Calculated properties

Crystal  Space group  System  Method  Remark  Result  experiment
rhombohedral silver aluminate  R-3m, No. 166  -  GGA-PBEsol  -  electron effective mass 0.31 electron masses  -
Nb3Ge  Pm-3m  -  GGA-PBE  -  formation energy -0.19 eV per atom  -
Ta5Nb2Ru7  P4/mmm  -  MACE-MPA-0 (machine-learned potential)  -  formation energy -0.29 eV per atom  -
tetragonal Ca2ZrMnBi4  P-4m2, No. 115  -  PET-OMat-S (machine-learned potential)  without LO-TO splitting  highest zone-center phonon 179 cm⁻¹  -
trigonal Au4CuAgSn6  P3m1, No. 156  +1.5% axial strain along [0001] at fixed cross-section  revPBE  -  density of states within about 0.4 eV of the Fermi level 0.341 states/eV per atom  -
SnSiGe2  Pm  -0.75% biaxial strain in the (100) plane  r2SCAN meta-GGA  -  longest distance from Sn to its first shell of neighbours 2.632 Å; strain normal to the (100) plane 0.410 %  -
NaCl-type zinc telluride  -  same cell size and shape as MnTe  GGA-PBE  -  density of states within about 0.2 eV of the Fermi level 0.474 states/eV per atom; mean Fermi velocity 6.738 10⁵ m/s  -
rhombohedral Fe2ScIn3S8  R-3m, No. 166  +1.5% (0001) biaxial strain  RPBE  -  density of states within about 0.4 eV of the Fermi level 0.374 states/eV per atom; spin polarisation near the Fermi level -98.95 %; largest spin moment on one atom 3.213 μB  -
monoclinic Cd3S2Se  P2/m, No. 10  -0.8% (001) biaxial strain  PET-MAD-S 1.6 (machine-learned potential)  -  energy relative to the unstrained cell 1.076 meV/atom; mean in-plane stress, positive in tension -1.028 GPa  -
orthorhombic tin monoxide  Pmn2_1, No. 31  -  PBEsol+D3(BJ)  doubtful: it relaxed to a cell whose proportions differ from the given one's by over 8%; without LO-TO splitting  highest zone-center phonon 459 cm⁻¹  -
La2YAlO6  Fm-3m  -  GGA-PBEsol  -  theoretical band gap 2.88 eV  -
Ga3NPAs  P3m1  +2.4% biaxial strain in the (11-20) plane  GGA-PBE  -  lattice constant a 3.794 Å; lattice constant c 9.454 Å; density 4.737 g/cm³; mean distance to the nearest neighbour 2.217 Å; shortest distance from N to its first shell of neighbours 1.993 Å; longest distance from N to its first shell of neighbours 2.380 Å  -
trigonal MoWN2  P-3m1, No. 164  [0001] axis strained uniaxially by -2.4%  GGA-PBE  -  lattice constant a 2.880 Å; lattice constant c 5.608 Å; density 12.69 g/cm³; mean distance to the nearest neighbour 2.172 Å; shortest distance from W to its first shell of neighbours 2.169 Å; longest distance from W to its first shell of neighbours 2.169 Å  -
Cd3ZnSe4  Pm  -  Stillinger-Weber (force field)  -  volume 26.4 Å³ per atom  -
germanium monoxide  -  2D slab  HSEsol  -  theoretical band gap 3.22 eV  -
Ca3Mg3Gd2  R-3m  -1.2% biaxial strain in the (0001) plane  PET-OMat-S (machine-learned potential)  -  energy relative to the unstrained cell 1.954 meV/atom; mean in-plane stress, positive in tension -0.816 GPa  -
hexagonal boron nitride  -  -  DFT-LDA  -  volume 8.6 Å³ per atom  volume = 9.04 Å³/atom (diffraction)
orthorhombic ferric titanate  Cmc2_1, No. 36  [100] axis strained uniaxially by -3%  GGA-PBE  -  volume 11.6 Å³ per atom  unstrained Fe2TiO5 (C2/c): volume = 10.43 Å³/atom (diffraction)
nitratine (sodium nitrate)  R-3c, No. 167  -2% (0001) biaxial strain  GGA-PBE  -  strain normal to the (0001) plane 2.321 %  -
Al3PAs2  I-4m2  -0.75% uniaxial strain along [100]  RPBE  -  volume 23.0 Å³ per atom  -
rhombohedral In3B4As3Sb4  R3m, No. 160  -  PET-OMAD-S (machine-learned potential)  -  volume 21.8 Å³ per atom  -
YSc2AlN4  Cmme  -  r2SCAN meta-GGA  -  formation energy -1.76 eV per atom  -
trigonal FeCo3Ni2  P3m1, No. 156  -  EAM (force field)  without LO-TO splitting  highest zone-center phonon 311 cm⁻¹  -
Ga2AlN3  Imm2  -1% uniaxial strain along [010]  r2SCAN meta-GGA  -  longest distance from Al to its first shell of neighbours 1.895 Å; mean transverse strain 0.242 %  -